DFT results

| compound | space group | system | lab value | method | remark | result |
|---|---|---|---|---|---|---|
| Mg3Zn4O7 | R3m | - | - | HSE06@PBE | - | calculated widest gap near the Fermi level 2.824 eV; calculated gap between filled and empty levels 2.824 eV |
| ordered Ge₀.₂₅Si₀.₇₅O₂ | No. 65 | neutral V_Si (site 2 of 2), simulation box of 24 atoms | - | LDA | doubtful: the moment doesn't fit the electron count, so bands are partly filled on this k-mesh | net spin moment of the cell 2.5 μB; largest spin moment on one atom 0.349 μB |
| hexagonal La₂O₂S | - | - | formation enthalpy = -1724 kJ/mol, or -3.573 eV/atom (powder, average of compiled experimental values) | PBEsol+D3(BJ) | doubtful: it includes the strain energy of another functional's geometry | formation energy -3.31 eV/atom |
| ordered In₀.₇₅Ga₀.₂₅Se₀.₇₅S₀.₂₅ | No. 156 | neutral Se_S, pure-element reservoirs, 32-atom supercell | - | MACE-MPA-0+D3(BJ) (machine-learned potential) | - | formation energy 0.13 eV |